| compound | symmetry | method | result | experimental value |
|---|---|---|---|---|
| Mg4SeSTe2 | Ama2 | r²SCAN | conduction-band effective mass 0.25 m_0 | - |
| ZnSe | - | WC | average volume per atom 22.3 Å3/atom | volume 22.76 Å³/atom (diffraction) |
| CdHgZn2S4 | Ama2 | Stillinger-Weber (force field) | average volume per atom 22.3 Å3/atom | - |
| DyCu2Pb | #225 | r²SCAN | minimum optical phonon frequency ω_min at the Γ point (imaginary modes negative) 51.29 cm-1 | - |